First-principles data

Crystal	Symmetry	Case	Theory	Remark	Result	experiment
In2S3	R-3c	applied [0001]–[1-100] shear of +1.5%	DD-r2SCANH	-	calculated smallest direct gap 2.013 eV	unstrained In2S3 (β, I41/amd): smallest direct gap 2.03 eV (300 K, optical)
alpha-Al4SiC4	-	-0.75% (0001) biaxial strain	HSE06	-	calculated smallest direct gap 2.676 eV; energy relative to the unstrained cell 1.976 meV/atom; mean in-plane stress, positive in tension -3.839 GPa	unstrained Al4SiC4 (hexagonal wurtzite-type Al4SiC4, P63mc): smallest direct gap 3.2 eV (phase modulated spectroscopic ellipsometry)
Cd5SSe3Te	R3m	at 2 GPa	HSE06	-	calculated smallest direct gap 0.870 eV	-
SnSi3	P3m1	-1% uniaxial strain parallel to [0001]	GW (G₀W₀@r2SCAN)	-	calculated smallest direct gap 0.689 eV	-
Li2TlPBr6	R-3	-	HSE06	-	calculated smallest direct gap 2.938 eV	-
Ca3S2Se	P-3m1	-	B3LYP	-	calculated smallest direct gap 4.392 eV	-
Ca2BiI	R-3m	-	SCAN0	-	calculated smallest direct gap 2.529 eV	-
monoclinic Ga2S3	Cc	+2.4% biaxial strain in the (001) plane	SCAN+rVV10	-	calculated smallest direct gap 2.239 eV	unstrained Ga2S3 (monoclinic, Cc): band gap 3.05 eV (single crystal, 300 K, thermoreflectance)
SiSSe	Ima2	-	HSE06+D3(BJ)	-	calculated smallest direct gap 3.545 eV	-
MoGeSi	F222	in the unit cell of TiGeSi	HISS	doubtful	calculated smallest direct gap 0.759 eV	-
Be2SnGeP4	I-4	in the unit cell of Be2SnSiP4	HSE06	-	calculated smallest direct gap 1.803 eV	-
ScTlGeBr6	P312	-	CAM-B3LYP	-	calculated smallest direct gap 6.550 eV	-
KGaO2	P-3m1	-	DD-r2SCANH	-	calculated smallest direct gap 6.622 eV	-
RbO2Cl	Cmcm	-	GGA-PBEsol	-	calculated smallest direct gap 2.854 eV	-
Zn2STe	P3m1	+2.4% (11-20) biaxial strain	HISS	-	calculated smallest direct gap 1.255 eV; energy relative to the unstrained cell 10.12 meV/atom; mean in-plane stress, positive in tension 2.774 GPa	-
Zr2SnPtS8	P3m1	in the unit cell of Zr2SnPtSe8	r2SCAN+rVV10	-	calculated smallest direct gap 1.428 eV	-